First-principles data

We ran LDA on a v_Ba^{0} center in monoclinic Ba2Bi2O2Te3 (space group C2/m) (27-atom cell) and found that its calculated widest gap near the Fermi level is 1.203 eV and its calculated gap between filled and empty levels is 0.000 eV. We ran B3PW91 on a Ru_Nb center in m-LaNbO4 (25% Ru) (remark: doubtful) and found that its calculated widest gap near the Fermi level is 2.104 eV. In the lab, undoped LaNbO4 (monoclinic fergusonite, C2/c) shows a band gap of 4.35 eV (powder, UV-vis diffuse reflectance). We ran DD-PBE0 on a S_i^{0} center in orthorhombic NiSO4 (space group Cmcm) (48-atom cell) (remark: not the ground state) and found that its calculated widest gap near the Fermi level is 3.843 eV, its calculated gap between filled and empty levels is 3.843 eV, its net spin moment of the cell is 16 μB and its largest spin moment on one atom is 1.770 μB. We ran HSE06 on a Zn_Ga center in trigonal GaAl3P3Sb (space group P3m1) (1 in 4) (remark: doubtful) and found that its calculated widest gap near the Fermi level is 0.824 eV, its net spin moment of the cell is 0.000 μB and its largest spin moment on one atom is 0.000 μB. We ran HSE06 on a Se_Pb^{0} center in rhombohedral PbCdSeTe (space group R3m) (28-atom cell) and found that its calculated widest gap near the Fermi level is 1.782 eV and its calculated gap between filled and empty levels is 1.782 eV. When a Se_S center (3-fold site) in trigonal Bi4As2S3 (space group P-3m1) (1 in 12) is calculated with r2SCAN+D3(BJ), the calculated widest gap near the Fermi level is 0.787 eV and the calculated gap between filled and empty levels is 0.787 eV. We ran LDA on an Au_Si center in CdI2-type SiS2 (space group P-3m1) (1 in 9) and found that its calculated widest gap near the Fermi level is 0.763 eV and its calculated gap between filled and empty levels is 0.000 eV. We ran PBEsol on Cl substituting for F in NaLi2MoF6 (space group R-3) (1 in 24) and found that its calculated widest gap near the Fermi level is 1.783 eV and its calculated gap between filled and empty levels is 1.783 eV. We ran WC on a Zn_Ga center (site 1 of 5) in monoclinic In2Ga5P7 (space group Cm) (1 in 10) and found that its calculated widest gap near the Fermi level is 1.095 eV and its calculated gap between filled and empty levels is 0.000 eV. We ran PBEsol on a Br_S center (site 6 of 7) in monoclinic Ag4CdGe2S7 (space group Cc) (1 in 14) (remark: doubtful: the moment doesn't fit the electron count, so bands are partly filled on this k-mesh) and found that its calculated widest gap near the Fermi level is 0.250 eV and its calculated gap between filled and empty levels is 0.000 eV. We ran OFR2 on an In_Hg center in tetragonal AgHg2AlS4 (space group I-42m) (1 in 8) and found that its calculated widest gap near the Fermi level is 0.529 eV and its calculated gap between filled and empty levels is 0.000 eV. We ran HSE06 on a neutral F vacancy in Fr3IrF6 (space group Fm-3m) (30-atom cell) (remark: doubtful) and found that its calculated widest gap near the Fermi level is 2.295 eV.